DFT results

[DFT-PBE] tin monoxide, 2D sheet: electron affinity = 2.34 eV
[PET-OMAD-S (machine-learned potential)] Ga2Al3Sb4As in R3m: bulk elastic modulus = 52 GPa
[rVV10] WMoS2Te2 in P3m1: formation energy per atom = -0.45 eV per atom
[PET-OMat-S (machine-learned potential)] Co2Pd2SiGe in P3m1 (remark: doubtful: it relaxed to a cell whose proportions differ from the given one's by over 8%): Voigt–Reuss–Hill shear modulus = 35.54 GPa, Young's modulus (Voigt–Reuss–Hill average) = 97.53 GPa, single-crystal elastic constant C11 = 235.6 GPa, single-crystal elastic constant C12 = 163.3 GPa, single-crystal elastic constant C13 = 118.7 GPa, single-crystal elastic constant C33 = 104.2 GPa
[HSEsol] molysite (ferric chloride) in R-3, uniaxial strain ε = +3% along [11-20] (remark: not the ground state): maximum atom-resolved spin moment = 4.106 μB [measured: unstrained FeCl3 (R-3): ordered moment 4.3 μB (for Fe, 4.2 K, neutron diffraction)]
[DFT (r2SCAN)] Hg6S2Se3Te in P3m1, +2% biaxial strain in the (0001) plane, other dimensions held: calculated band gap E_g = 0.00 eV
[DFT-PBEsol] lanthanum yttrium oxide in P-3m1, biaxial ε_∥ = +1%, (10-10) plane: lattice constant c = 11.95 Å, mass per unit volume = 6.218 g/cm³, average distance from each atom to its closest neighbor = 2.321 Å, shortest Y–neighbor distance in the first coordination shell = 2.246 Å, largest Y–ligand distance in the first coordination shell = 2.250 Å, strain component in the direction normal to (10-10) = -1.206 %
[PBE+D3] fcc silver (remark: doubtful): DOS within ~0.2 eV of E_F = 0.265 states/eV per atom
[DFT (r2SCAN)] Fe2PtPd in Cmmm, on the lattice of Fe2PtNi: DOS within ~0.2 eV of E_F = 0.507 states/eV per atom, average Fermi velocity = 5.310 10⁵ m/s, spin polarization P close to the Fermi level = -44.01 %, maximum atom-resolved spin moment = 3.021 μB
[DFT-PBEsol] CsRbAgInCl6 in F-43m (remark: doubtful): hole effective mass m_h* harmonically averaged over directions = 0.609 mₑ
[DFT (LDA)] TaVO5 in Pm, at 6 GPa: calculated band gap E_g = 0.87 eV
[GFN1-xTB (tight binding)] Al5P3As2 in R3m (remark: without LO-TO splitting): highest-frequency Γ mode without LO–TO splitting = 431 cm⁻¹
[GW (G0W0 from PBE)] cubic strontium fluoride: calculated minimum direct band gap = 10.38 eV
[PET-OMAD-S+D3(BJ) (machine-learned potential)] Ga6Te2Se3S in Cm: formation energy per atom = -0.44 eV per atom
[DFT-PBEsol] NbW3O8 in Cmmm, in the unit cell of NbV3O8: DOS within ~0.4 eV of E_F = 0.358 states/eV per atom
[DFT (LDA)] alpha-GeTe in R3m (remark: without LO-TO splitting): highest-frequency Γ mode without LO–TO splitting = 135 cm⁻¹ [measured: highest zone-centre phonon 122 cm⁻¹ (rhombohedral, A1 mode, Raman)]
[MACE-MPA-0 (machine-learned potential)] Li2ZnSnS4 in Pmn21: θ_D from the mean sound velocity = 296.0 K
[DFT-PBEsol] BaCaW2O8 in I-4 (remark: doubtful): shortest W–neighbor distance in the first coordination shell = 1.783 Å
[GLLB-SC] InGa3Se3S in P3m1, at 6 GPa: m_e* = 0.60 mₑ
[DFT (LDA)] MnNiP in P-62m: net magnetic moment μ = 0.69 Bohr magnetons per atom
[PBE+U] LiVSeO4 in Pnma: net magnetic moment μ = 0.00 Bohr magnetons per atom
[DFT-PBE] Cs2Se in P63/mmc, at 2 GPa: m_e* = 0.31 mₑ
[LAK] SnGeSi2O8 in P3, at 4 GPa: m_e* = 0.54 mₑ
[DFT-PBEsol] ScSbSeTe2, sheet, -2.4% biaxial strain in its plane: lowest optical phonon frequency at Γ (imaginary shown as negative) = 48.66 cm⁻¹